DFT results

* monoclinic barium bismuth vanadium oxide Ba<sub>2</sub>BiVO<sub>6</sub> (Pm): PBEsol formation energy per atom -2.20 eV/atom
* AlB3N3Sb (Pmm2): revPBE+D3(BJ) (remark: doubtful) mean density of states in a window of roughly ±0.2 eV centred on E<sub>F</sub> 0.188 states/eV per atom
* orthorhombic aluminum gallium oxide AlGaO<sub>3</sub> (Pnma): PBE formation energy per atom -2.24 eV/atom
* cubic iridium silicide IrSi (Pm-3m): MACE-MPA-0 (machine-learned potential) mean atomic volume 13.3 A^3/atom [experiment: IrSi (Pnma): volume = 13.99 Å³/atom (diffraction)]
* L12 GaPt<sub>3</sub>: PBEsol formation energy per atom -0.47 eV/atom [experiment: formation enthalpy = -165 kJ/mol, or -0.428 eV/atom (powder, direct synthesis calorimetry at 1373 K)]
* trigonal C<sub>5</sub>Si<sub>3</sub>Ti<sub>2</sub> (P3m1): PBEsol (remark: doubtful) static k value 18.1
* trigonal LiNbO<sub>3</sub>, uniaxial strain ∥ [11-20]: -1%: PET-OMAD-S (machine-learned potential) (remark: without LO-TO splitting) highest optical phonon frequency at Γ 866 cm^-1 [experiment: unstrained LiNbO3 (R-3): highest zone-centre phonon = 738 cm⁻¹ (powder, Raman scattering)]
* tetragonal barium strontium zirconium oxide BaSrZr<sub>2</sub>O<sub>6</sub> (P4/mmm), -3% isotropic strain within the (001) plane: SevenNet-0 (machine-learned potential) mean atomic volume 14.5 A^3/atom
* hexagonal Ir-Ga-Sn compound Ir<sub>2</sub>GaSn (P-6m2): PET-OMAD-S (machine-learned potential) lowest Γ-point phonon frequency excluding acoustic modes (imaginary reported as negative) 114.3 cm^-1
* orthorhombic cobalt ruthenium oxide Co<sub>2</sub>RuO<sub>4</sub> (Imma), uniaxial strain ∥ [010]: -2%: PBE mean atomic volume 10.1 A^3/atom
* Zn8S3Se3Te2 (P3m1): r2SCAN+D3(BJ)-ATM mean atomic volume 22.6 A^3/atom
* rhombohedral gallium phosphide GaP (R-3m), +2% isotropic strain within the (11-20) plane: PBEsol mean atomic volume 20.8 A^3/atom [experiment: unstrained GaP (F-43m): volume = 20.24 Å³/atom (diffraction)]
* orthorhombic scandium indium nitride ScInN<sub>2</sub> (Pmn2<sub>1</sub>), uniaxial strain ∥ [001]: +1.6%: r2SCAN+D3(BJ) hole eff. mass (directional harmonic avg.) 1.035 m_e, strain energy E<sub>s</sub> 0.923 meV atom⁻¹, axial stress under uniaxial loading (tensile positive) 1.288 GPa
* Co7Ga6Ge2 (Fd-3m): PBE largest atomic spin magnetic moment 0.160 μB
* B2 TiPt (Pm-3m): r2SCAN mean atomic volume 15.8 A^3/atom [experiment: volume = 16.26 Å³/atom (diffraction)]
* HfO2 (C2/m): PBE mean atomic volume 14.8 A^3/atom [experiment: HfO2 (P21/c): volume = 11.53 Å³/atom (diffraction)]
* trigonal MoSeTe<sub>3</sub>V (P3m1): LDA (remark: doubtful: it includes the strain energy of another functional's geometry) formation energy per atom -0.37 eV/atom
* Pb2PdO3 (Immm): MACE-MPA-0 (machine-learned potential) (remark: without LO-TO splitting) highest optical phonon frequency at Γ 497 cm^-1
* TiNiSi2 (P4/mmm), +2% biaxial strain in the (001) plane: r2SCAN mean density of states in a window of roughly ±0.2 eV centred on E<sub>F</sub> 0.425 states/eV per atom, mean Fermi velocity ⟨v<sub>F</sub>⟩ 4.722 10⁵ m/s
* monoclinic Fe3Se4 (C2/m), spins ferromagnetic: HSE06 calculated bandgap energy 0.00 eV [experiment: Fe3Se4 (C2/m): band gap = 0 eV (metallic, no gap)]
* hexagonal tungsten sulfide WS<sub>3</sub> (P6/mmm): HSE06 calculated bandgap energy 0.00 eV
* alpha-N<sub>4</sub>Si<sub>3</sub>, +0.8% isotropic strain within the (0001) plane: LDA mean atomic volume 10.5 A^3/atom [experiment: unstrained N4Si3 (P31c): volume = 10.49 Å³/atom (diffraction)]
* face-centered cubic K: PBEsol energy relative to the body-centred cubic (bcc) structure -2.39 meV atom⁻¹
* orthorhombic tungsten molybdenum silicide W<sub>2</sub>MoSi<sub>6</sub> (C222), uniaxial strain ∥ [001]: -1%: r2SCAN+rVV10 mean atomic volume 13.2 A^3/atom